Calculated properties

With HSE06, we obtain for K2Pb2Nb4O13 (Amm2) a theoretical band gap of 3.22 eV.
In experiments on Sr2Ta2O7 (Cmcm), the band gap is 4.6 eV. Calculations on strontium pyrotantalate (Sr2Ta2O7) (Cmc21) with r²SCAN+rVV10 yield a theoretical band gap of 3.56 eV.
Calculations on AlI5 (P63/mcm) with rev-vdW-DF2 yield a theoretical band gap of 0.00 eV.
Calculations on LuZr2C2N (I4/mmm) with r²SCAN yield a theoretical band gap of 0.00 eV.
Calculations on orthorhombic distrontium germanide with HSE06 yield a theoretical band gap of 0.79 eV.
With r²SCAN, we obtain for Hg2SiF6 (P3m1) a theoretical band gap of 2.14 eV.
With r²SCAN+rVV10, we obtain for P3H12IBr2 (R-3c) a theoretical band gap of 4.14 eV.
With r²SCAN, we obtain for LaLu5Pd4 (P4/mmm) a theoretical band gap of 0.00 eV.
With r²SCAN, we obtain for Pb4PtS3 (Pm-3m) a theoretical band gap of 0.00 eV.
Calculations on SnNBr (Pmmn) with HSE06 yield a theoretical band gap of 2.27 eV.
Calculations on MgZr2N2I4 (C2/m) with HSE06 yield a theoretical band gap of 2.93 eV.
With G0W0 with spin-orbit coupling, we obtain for BaAl2Se4 (P4/nbm) a theoretical band gap of 4.66 eV.
With HSE06, we obtain for SnMoO3F2 (P1) a theoretical band gap of 3.27 eV.
Calculations on K2NiF4-type K2MgF4 with HSE06 yield a theoretical band gap of 8.95 eV.
Calculations on CsCuS2 (Cmcm) with r²SCANh yield a theoretical band gap of 1.46 eV.
With DD-RSH-CAM with spin-orbit coupling, we obtain for Ga4P4Se3S13 (P1) a theoretical band gap of 3.73 eV.
With DD-RSH-CAM with spin-orbit coupling, we obtain for TlYTe2 (R-3m) a theoretical band gap of 0.93 eV.
With GW (G0W0 from r²SCAN), we obtain for Mg2B24C (P-4n2) a theoretical band gap of 3.59 eV.
When WSb2O6 (P-1) is measured, the band gap is 2.42 eV (nanostructure, UV-vis absorption edge of a suspension). With HSE06, we obtain for WSb2O6 (P21/c) a theoretical band gap of 1.28 eV.
Calculations on Ba3In2As4 (C2/c) with r²SCAN+rVV10 yield a theoretical band gap of 1.15 eV.
With HSE06, we obtain for BaThBr6 (Pmma) a theoretical band gap of 4.00 eV.
With HSE06, we obtain for rubidium scandium double tungstate (RbScW2O8) (P-3m1) a theoretical band gap of 5.75 eV.
With HSE06, we obtain for NaYZnSe3 (R3m) a theoretical band gap of 2.56 eV.
In experiments on HfGeTe4 (Cmc21), the optical gap is 0.6 eV (assuming an indirect gap, at room temperature, from a Tauc plot of absorption). With HSE06, we obtain for HfGeTe4 (Pmn21) a theoretical band gap of 1.02 eV.